Computed values

With an optimally tuned hybrid (PBE-based, with a spin-orbit correction), we obtain for cesium dichloroiodate (CsICl2) in R-3m, rhombohedral a calculated direct–fundamental bandgap difference (optimally tuned hybrid functional) of 0.25 eV.
Calculations on AgCsIBr in Cmcm, orthorhombic with at 0 K, the Pockels tensor yield a largest linear electro-optic coefficient at constant strain of 0.00 pm/V, a largest clamped electro-optic figure of merit n³r/ε with ε along the field of 0.00 pm/V and a maximum clamped electro-optic figure of merit n³r of 0.0 pm/V.
With r2SCAN+rVV10, we obtain for ZnLaAsTe in R3m, rhombohedral a net magnetization of 0.00 μB per atom.
With r2SCAN meta-GGA, we obtain for Ga2ZnGeO6 in R3, rhombohedral (temperature: 300, carriers: electrons, doping: 19) a deformation potential Ξ of the conduction band of 10.50 eV, an ε∞ used in AMSET of 4.1, a total (electronic + ionic) dielectric constant passed to AMSET of 15.0, an effective polar phonon frequency in energy units of 74 meV and a longitudinal modulus used as AMSET input of 360 GPa.
Calculations on ScPd2Be2Al in Cmmm with r2SCAN meta-GGA yield a net magnetization of 0.00 μB per atom.
With a learned potential, Reuss's bound at 300 K, on a structure that the potential relaxed and DFT didn't, we obtain for magnesium technetium silicide (MgTcSi) in P4/nmm, tetragonal a Reuss-averaged bulk modulus BR at 300 K (ML potential) of 112.3 GPa.
With r2SCAN meta-GGA, we obtain for Sc3Sb2S in P-3m1, trigonal a phonon-limited resistivity at 300 K along the most conductive direction (r2SCAN) of 32.78 μΩ-cm, a ratio of the largest to the smallest principal resistivity calculated with r2SCAN of 2.18, an electrical resistivity due to phonon scattering at 77 K, calculated with Ziman's formula and the r2SCAN functional of 5.34 μΩ-cm, a temperature coefficient of resistivity (TCR) due to electron-phonon scattering at 300 K, calculated with r2SCAN of 0.371 % per K, a r2SCAN Drude scattering time τ at 300 K of 11.7 fs and a plasma energy ħω_p (r2SCAN) of 3.23 eV.
With r2SCAN+rVV10, we obtain for thallium monofluoride (TlF) in F-43m, cubic a net magnetization of 0.00 μB per atom.
Calculations on K4LiAu in P4/nmm (no spin) with r2SCAN meta-GGA yield a V/N of 54.4 Å³/atom.
With r2SCAN meta-GGA, we obtain for potassium lithium oxide (KLiO) in P6_3/mmc, hexagonal a static k value of 10.1.
Calculations on CdSiTeO6 in P312, trigonal with an optimally tuned hybrid with spin-orbit coupling yield a calculated Eg of 5.49 eV.
With r2SCAN meta-GGA, we obtain for ZnBa2TeO6 in Fm-3m, cubic a bulk modulus B0 of 133 GPa. In experiments on ZnBa2TeO6 (12-layer polytype, R-3m), the bulk modulus is 108 GPa (powder, synchrotron X-ray diffraction in a diamond anvil cell with neon).
Calculations on Ba2GeBr in Pnma, orthorhombic with r2SCAN+rVV10 yield a net magnetization of 0.17 μB per atom.
Calculations on Pd3Pb in Pm-3m with r2SCAN meta-GGA yield a charge-current spin polarization Pj (majority spin positive) of 0.0 %, a min. plasma freq. over all directions of 1.79 eV, a maximum directional plasma frequency ωp,max of 1.79 eV, a ρ0λ of 62.0 10⁻¹⁶ Ω m², a ρλ along the best axis of 62.0 10⁻¹⁶ Ω m² and a ρ0λ along the worst transport axis of 62.0 10⁻¹⁶ Ω m².
Calculations on CuZn4PS3 in P3m1 with a calculation of effective masses (r2SCAN on HSE06's structure, without spin-orbit coupling) yield a r2SCAN mean effective mass m* of the heavier carrier type of 0.28 m_0.
With r2SCAN meta-GGA, we obtain for the Sr-In compound SrIn2 in P6_3/mmc, hexagonal an intrinsic resistivity at 300 K of 43.0 μΩ-cm.
With r2SCAN+rVV10, we obtain for YCI in C2/m a ΔHf of -1.05 eV per atom.
Calculations on lead samarium oxide (Pb2Sm2O7) in Fd-3m, cubic with r2SCAN meta-GGA yield a volumetric mass density of 8.73 g cm⁻³ and an energy above the lowest-energy combination of other phases of -89 meV/atom.
Calculations on zirconium palladium antimonide (ZrPdSb) in P6_3mc, hexagonal with r2SCAN meta-GGA yield a ΔHf of -0.77 eV per atom.
With r2SCAN+rVV10, we obtain for Pt3C2O2 in P-31m, trigonal an energy width of the hyperbolic regime of 1.39 eV, a CIE 1976 a,b chroma of 5, a L* of 68, a CIE a* of 3, a CIE 1976 colour parameter b* of 5 and a lowest of the three principal plasma energies of 0.10 eV.
Calculations on barium bismuth oxide (Ba4Bi2O) in I4mm, tetragonal with HSE06 hybrid DFT yield a calculated Eg of 1.10 eV.
With a thermal average over PBEsol's bands (fitted to HSE06's), we obtain for CsYO2 in R-3m (carriers: electrons) an n-type conductivity effective mass from HSE06 bands of 0.500 m_0.
With r2SCAN+rVV10, we obtain for Mg3Si6P8 in P4332 a lowest zone-center optical phonon frequency of 82 cm^-1 and a wavenumber of the highest vibrational mode at the Brillouin zone center with TO–LO splitting of 529 cm^-1.
With HSE06 hybrid DFT, we obtain for GaRa2PN4 in I-4, tetragonal a calculated minimum direct energy gap of 3.84 eV.